DFT results

When cadmium(II) chloride (No. 166) is calculated with DFT-HSE06, the theoretical band gap is 4.64 eV. When CdCl2 (R-3m) is measured, the band gap is 6.4 eV (single crystal, near-normal-incidence reflectance).

When a Pb substitutional on Bi (PbBi) (site 3 of 4) in a sheet of ordered Sn0.5Ge0.5Bi2Se4 (25% Pb doping) is calculated with DFT-PBEsol (remark: doubtful), the work function is 5.42 eV.

We ran DFT-PBEsol on the (111) surface plane of Co3Al (No. 221) (8.1 Å thick) and found that its work function is 4.88 eV.

We ran RPBE on a (110)-oriented film of ScAg (thickness ≈ 10 Å, Zn substituted for the outermost Sc) and found that its work function is 3.88 eV.

We ran DFT (LDA) on the (110) surface plane of ScVGe4 (No. 22) (4.3 Å thick) and found that its density of states within about 0.2 eV of the Fermi level is 0.630 states/eV per atom.

We ran DFT-PBE on an In substitutional on Si (InSi) (next to 3 Li and 4 Si) in Li2ZnSi3 (No. 8) (1 in every 12 substituted) and found that its lattice constant a is 7.111 Å, its lattice constant b is 4.103 Å, its lattice constant c is 6.665 Å, its mean distance from the doped site to its 7 nearest neighbours is 2.728 Å and its change in volume per atom is 3.494 %.

We ran optB86b-vdW on the (010) surface plane of BaNCSCl (No. 11) (6.9 Å thick) (remark: doubtful: it includes the strain energy of another functional's geometry) and found that its surface energy is 0.45 J/m2.

We ran DFT-PBEsol on the (111) surface plane of Cu3Au-type VIr3 (8.8 Å thick) and found that its surface energy is 2.87 J/m2.

We ran DFT-PBEsol on a (110) film of FePt (about 11 Å thick ({100} on the underlying cubic axes), with Si for the outermost Fe) and found that its density of states within about 0.2 eV of the Fermi level is 0.575 states/eV per atom and its largest spin moment on one atom is 2.893 μB.

When the (10-10) surface of wurtzite GaN (P63mc) (8.3 Å film) is calculated with Stillinger-Weber (force field), the surface energy is 2.09 J/m2.

When a C substitutional on N (CN) in calcium pernitride (No. 139) (25% C doping) is calculated with DFT-r2SCAN, the lattice constant a is 3.653 Å, the lattice constant c is 6.021 Å, the mean distance from the doped site to its nearest neighbour is 1.217 Å and the change in volume per atom is 5.123 %.

We ran DFT-PBEsol on the (11-20) surface of Al2AsSb (R3m) (6.3 Å film) and found that its theoretical band gap is 0.00 eV.

We ran DFT-PBEsol on B substituting for N (site 1 of 2) in Hf4CN3 (R-3m) (1 in 12) and found that its substitution energy is 2.57 eV.

We ran DFT (LDA) on the (11-20) surface of MoN (P63/mmc) (7.1 Å film) (remark: doubtful: it includes the strain energy of another functional's geometry) and found that its surface energy is 3.03 J/m2.

When a neutral vacant Hf site (VHf) (site 1 of 2) in ordered Mg0.5Zn0.5HfO3 (No. 146) (40-atom supercell, referenced to the pure elements) is calculated with DFT-PBE, the formation energy is 16.38 eV.

We ran DFT-PBEsol on ZrTiCSe (No. 160) and found that its density of states within about 0.4 eV of the Fermi level is 0.378 states/eV per atom.

When Hg2MnReO6 (No. 225) is calculated with DFT-r2SCAN (remark: not the ground state), the volume is 12.1 Å³/atom.

When a neutral vacant C site (VC) in Ge7C (No. 215) (32-atom supercell, C-rich conditions) is calculated with PET-OMat-S (machine-learned potential), the formation energy is -0.33 eV.

When the (111) surface of K2S (Fm-3m) (12.9 Å film) is calculated with LAK (remark: doubtful: it includes the strain energy of another functional's geometry), the surface energy is 0.23 J/m2.

We ran LAK on the (11-20) surface plane of SrSnSe2 (No. 166) (8.8 Å thick) (remark: doubtful: it includes the strain energy of another functional's geometry) and found that its surface energy is 0.36 J/m2.

When BaSrTiSnO6 (F-43m) is calculated with PBEsol+U, the volume is 13.0 Å³/atom.

When Ni3Fe (No. 65) is calculated with DFT-PBEsol, the density of states within about 0.4 eV of the Fermi level is 1.074 states/eV per atom, the spin polarisation near the Fermi level is -59.44 % and the largest spin moment on one atom is 2.634 μB. Experimentally, Ni3Fe (Pm-3m) has an ordered moment of 2.75 μB (for Fe, neutron diffraction).

When ordered In0.2Al0.8P0.5Sb0.4As0.1 (No. 8) is calculated with MACE-MPA-0 (machine-learned potential), the bulk modulus is 68 GPa.

We ran PET-OMAD-S (machine-learned potential) on Ga2NAs (P3m1) and found that its volume is 16.7 Å³/atom.